Simulation summary

formula; space group; system; experiment; theory; remark; result
tetragonal BiClF₂; P4/mmm, No. 123; -; -; PBE; -; average volume per atom 28.8 Å³ per atom
trigonal CoOS; P3m1, No. 156; neutral antisite sulfur on the cobalt sublattice (SCo), 27-atom cell; -; rev-vdW-DF2; doubtful; near-Fermi-level density of states (DOS, window half-width ≈ 0.4 eV) 0.701 states/eV per atom
C; -; 2D sheet; -; PBE0; -; theoretical gap between the highest occupied and lowest unoccupied levels 0.000 eV
spinel Al₂CdO₄; -; -; formation enthalpy -1917 kJ/mol, or -2.838 eV/atom (298 K, Kubaschewski's thermochemical tables); PBEsol; doubtful: it includes the strain energy of another functional's geometry; ΔHf -2.48 eV per atom
alpha-quartz GeO₂(0001) slab; P3₂21, No. 154; 9.5 Å film; bulk GeO2 (hexagonal, quartz type, P3121): band gap 6.6 eV; HSEsol; -; theoretical Eg^dir 5.489 eV
bixbyite In2O3; Ia-3; Ce substituting for In (site 2 of 2), 1 in 16; -; r2SCAN; doubtful; "M_tot per cell 0.900 μB; maximum site-projected spin moment 0.668 μB"
MoSi3C4; P3m1; (11-20) surface, 7.8 Å film; -; PET-OMAD-S (machine-learned potential); -; surface formation energy 2.37 J m-2
Ga6Te3Se2S; -; sheet; -; HSE06@PBE; doubtful; electron affinity (EA) 3.45 eV